Simulation summary

We ran DFT-r2SCAN on the trigonal Ga₂AlAsSb₂ (11-20) surface (P3m1, no. 156) (8.5 Å slab) and found that its electron affinity is 3.96 eV.

When In2SeS (P-3m1) is calculated with PBE+D3(BJ), the volume is 27.9 Å³/atom.

When the cubic Li₃In (110) surface (Fm-3m, no. 225) (7.0 Å slab) is calculated with DFT-PBE (remark: doubtful), the density of states within about 0.2 eV of the Fermi level is 0.434 states/eV per atom.

In the lab, SiC (R3m) shows a volume of 10.36 Å³/atom (diffraction). When hexagonal silicon carbide (SiC) (P6₃/mmc, no. 194) is calculated with DFT (LDA), the volume is 8.3 Å³/atom.

In the lab, SnO (P4/nmm) shows an ionisation energy of 4.65 eV (film, p-type, measured in air, photoelectron spectroscopy in air). When a free-standing 2D crystal of orthorhombic stannous oxide (SnO) (Pmn2₁, no. 31) (1 monolayer) is calculated with DFT (LDA), the ionization potential is 5.67 eV.

When the cubic ordered InP₀.₅As₀.₅ (001) surface (P2₁3, no. 198) (3.7 Å slab) is calculated with DFT-HSE06, the electron affinity is 3.35 eV.

We ran DFT-PBE on the MoPt2-type VPt₂ (001) surface (Immm, no. 71) (4.2 Å slab) and found that its surface energy is 2.24 J/m2.

We ran DFT (LDA) on the neutral point defect V_Mg in rhombohedral ordered Mg₀.₅Zn₀.₅O (R-3m, no. 166) (calculated in a cell of 28 atoms) (remark: doubtful: the moment doesn't fit the electron count, so bands are partly filled on this k-mesh) and found that its net spin moment of the cell is 1.086 μB and its largest spin moment on one atom is 0.091 μB.

When the neutral point defect Te_Se in trigonal MoSeTe (P-3m1, no. 164) (+1.2% biaxial epitaxial strain on (0001) (ordered-phase indexing), 24-atom simulation cell, elemental phases as reference) is calculated with vdW-DF-C09 (remark: doubtful: it includes the strain energy of another functional's geometry), the formation energy is 0.56 eV.

When rhombohedral Hf₂CO (R-3m, no. 166) is calculated with DFT-PBEsol, the volume is 12.0 Å³/atom.

We ran PBE+D3(BJ) on a free-standing 2D crystal of 1T-hafnium disulphide (N = 4 layers) and found that its mean distance to the nearest neighbour is 2.543 Å, its height between the outermost atoms is 20.21 Å and its mean spacing of the layers is 5.762 Å.

When the rhombohedral MgFeO₂ (11-20) surface (R-3m, no. 166) (5.9 Å slab) is calculated with MACE-MPA-0 (machine-learned potential), the surface energy is 1.57 J/m2.

When Nb4P4Se3S (C2) is calculated with DFT-r2SCAN (remark: doubtful: it includes the strain energy of another functional's geometry), the formation energy is -0.85 eV/atom.

We ran DFT-PBE on K2La2Zr3SnO12 (I4mm) and found that its volume is 14.2 Å³/atom.

We ran DFT-PBE on monoclinic ordered Cs₂Hf₀.₅Zr₀.₅I₀.₅Br₅.₅ (Cm, no. 8) (remark: doubtful: it includes the strain energy of another functional's geometry) and found that its formation energy is -2.04 eV/atom.

When trigonal Ge₅Si (P3m1, no. 156) is calculated with DFT-HSE06, the calculated smallest direct gap is 0.810 eV.

In the lab, Mo (Im-3m) shows a volume of 15.57 Å³/atom (diffraction). We ran DFT-PBEsol on molybdenum (Mo) and found that its volume is 15.3 Å³/atom.

When orthorhombic ordered Sn₀.₅Si₀.₅O₂ (Pmn2₁, no. 31) is calculated with TPSS (remark: doubtful: it includes the strain energy of another functional's geometry), the formation energy is -2.09 eV/atom.

When Heusler TiAlCo₂ (Fm-3m, no. 225) is calculated with MACE-MPA-0 (machine-learned potential), the volume is 12.4 Å³/atom.

We ran DFT-PBEsol on the rhombohedral CsCrS₂ (11-20) surface (R-3m, no. 166) (3.7 Å slab) and found that its surface energy is 0.23 J/m2.

When Cs2ZrI6 (Fm-3m) is calculated with PBEsol0, the calculated widest gap near the Fermi level is 3.403 eV and the calculated gap between filled and empty levels is 3.403 eV.

When Al6GaBP8 (F-43m) is calculated with SevenNet-l3i5 (machine-learned potential), the volume is 19.2 Å³/atom.

When the monoclinic GeSi₂N₄ (010) surface (P2₁/m, no. 11) (5.9 Å slab) is calculated with PBE+D3(BJ), the ionization potential is 6.33 eV.

When Ag3Sn (Pmmn) is measured, a = 2.99, c = 4.81 Å (on the paper's own axes). We ran DFT-PBEsol on orthorhombic Ag₃Sn and found that its lattice constant a is 4.766 Å, its lattice constant b is 5.966 Å and its lattice constant c is 5.109 Å.

When the (100) surface of HfO2 (P42/nmc) (10.7 Å film) is calculated with DFT-PBEsol, the ionization potential is 5.71 eV.

We ran DFT-PBE on the neutral point defect V_N (site 1 of 2) in rhombohedral Li₁₆Nb₂N₈O (R-3, no. 148) (calculated in a cell of 27 atoms) and found that its mean outward shift of the defect site's first shell of neighbours is 0.104 Å and its largest shift of a host atom is 0.275 Å.

When the (110) surface of chalcopyrite CuGaTe2 (I-42d) (8.6 Å film) is calculated with DFT-PBEsol, the electron affinity is 3.93 eV.

Measurements on bulk PdSn (B31, Pnma) find a band gap of 0 eV (a metal, no gap). When the (100) surface of PdSn (Pnma) (9.1 Å film) is calculated with DFT-PBEsol, the calculated band gap is 0.00 eV.

When the monoclinic ordered Ge₀.₄Si₀.₆ (110) surface (C2/m, no. 12) (H-capped slab of thickness 7.7 Å) is calculated with DFT-PBEsol, the ionization potential is 4.79 eV.

We ran DFT-PBEsol on rhombohedral Fe₂Co₂PdPtMnNi (R3m, no. 160) and found that its magnetic moment is 1.75 μB/atom.

In experiments on InN (P63mc), the volume is 15.39 Å³/atom (diffraction). When cubic indium(III) nitride (InN) (F-43m, no. 216) is calculated with PET-OMAD-S (machine-learned potential), the volume is 15.5 Å³/atom.

When the (001) surface of Sr2PdO3 (Immm) (19.1 Å film) is calculated with DFT-PBE, the ionization potential is 2.74 eV.